Task: estimate the PBEsol result for BaCaSn2O6 (Pmn21).
Answer: a-axis lattice constant 8.060 Å, unit-cell parameter b 5.783 Å and c-axis lattice parameter 5.708 Å

Task: estimate the rMS-RPBEl result for SnHg2Rb2I4(101) (I4/mmm, tetragonal) (6.3 Å film).
Answer: ionization potential 4.48 eV

Q: What does PET-OMat-S (machine-learned potential) give for LiKTe (P4/nmm, tetragonal)?
A: The average volume per atom is 30.4 Å³/atom.
When LiKTe (P4/nmm) is measured, the volume is 30.12 Å³/atom (diffraction).

Task: estimate the TM result for BiMoTi2 (P4/mmm, tetragonal).
Answer: DOS within ~0.4 eV of E_F 0.736 states/eV per atom